Q: What does r²SCAN give for Ni8PdPt3Ir4O32 (No. 3)?
A: The net magnetization is 0.1 μ_B/atom.

Task: estimate the r²SCAN result for a La2SiO4Te(100) slab (No. 57).
Answer: surface energy per unit area 0.7 J/m^2

Q: What does r²SCAN give for Ca4Sc7HfZr4AsS23 (No. 1)?
A: The bulk modulus is 48 GPa.

Q: What does the study of adsorption in HSE06 (starting from r2SCAN's structures) give for a Ti2AlN(10-10) slab (No. 194)?
A: The DFT-HSE06 adsorption energy of atomic chlorine is -2.06 eV.

Task: estimate the r²SCAN result for TlIn3As2P2 (No. 35).
Answer: shear elastic modulus 30 GPa and E 76 GPa

Q: What does r²SCAN give for the (010) surface of VO (Pmmn)?
A: The adsorption energy of intact H2O (r²SCAN) is -0.75 eV.

Task: estimate the r²SCAN result for the (001) surface of Na4PtO5 (I4/m).
Answer: E_vac − E_F 4.6 eV

Q: What does r²SCAN give for Gd2NH3 (No. 224)?
A: The density is 7.11 g cm⁻³, the decomposition energy ΔE_d (compound minus competing phases) is 139 meV atom⁻¹ and the cohesive energy is 4.22 eV/atom.

Task: estimate the r2SCAN+rVV10 result for Li5Be2Mo8Si14N32 (P-3m1).
Answer: mean atomic volume 10 A^3/atom

Q: What does r²SCAN give for Ru2RhGe3 (No. 19)?
A: The largest atomic magnetic moment is 0.36 μ_B, the saturation magnetization is 0.13 T, the absolute spin polarisation at the Fermi level is 82 % and the min(E_non-FM) − E_FM is 6 meV per magnetic atom.

Q: What does r2SCAN+U+rVV10 give for Cu12Al13Ge3O31(OH) (No. 6)?
A: The E_f is -2.3 eV/atom.

Task: estimate the GGA-PBEsol result for KMn8O16 (No. 85).
Answer: largest atomic magnetic moment 2.20 μ_B, saturation magnetization 0.00 T, absolute spin polarisation at the Fermi level 0.00 % and min(E_non-FM) − E_FM -90 meV per magnetic atom

Task: estimate the r²SCAN result for WCoP (No. 189).
Answer: bulk modulus 286 GPa

Task: estimate the r2SCAN+rVV10 result for BaY2S4 (No. 62).
Answer: mean atomic volume 25 A^3/atom

Task: estimate the r²SCAN result for a pyrochlore Lu2Ti2O7(210) slab.
Answer: surface energy per unit area 1.6 J/m^2

Q: What does r²SCAN give for CaMoO4 (No. 60)?
A: The calculated band gap is 3.8 eV.
Experimentally, CaMoO4 (I41/a) has a band gap of 4.76 eV (single crystal, optical absorption edge).

Task: estimate the r2SCAN with the RPA's correction result for a neutral N vacancy defect (Vac(N)) in rock-salt ScN (No. 225).
Answer: formation energy of a neutral N vacancy including the random phase approximation correction 3.19 eV

Q: What does r2SCAN+rVV10 give for Mg2Sc2Te5 (P63/mmc)?
A: The calculated smallest direct gap is 1.78 eV.

Task: estimate the HSE result for Mg2WMo5S8 (No. 1).
Answer: calculated smallest direct gap 1.97 eV and calculated E_g^SOC 1.87 eV

Q: What does r²SCAN give for ScAg3Hg2 (P21/m)?
A: The net magnetization is 0.0 μ_B/atom.

Task: estimate the r2SCAN+U result for La2NiGeO6 (No. 14).
Answer: largest atomic magnetic moment 1.70 μ_B, saturation magnetization 0.00 T and min(E_non-FM) − E_FM -9 meV per magnetic atom

Task: estimate the r2SCAN+rVV10 result for a BiCdO2Br(100) slab (No. 99) (remark: perhaps lowered by a distortion).
Answer: surface energy per unit area 0.7 J/m^2

Q: What does r2SCAN+rVV10 give for PbCd2S3 (No. 31)?
A: The mean atomic volume is 26 A^3/atom.

Q: What does r2SCAN+rVV10 give for ScZrRh2SbTe (P-4m2)?
A: The net magnetization is 0.0 μ_B/atom.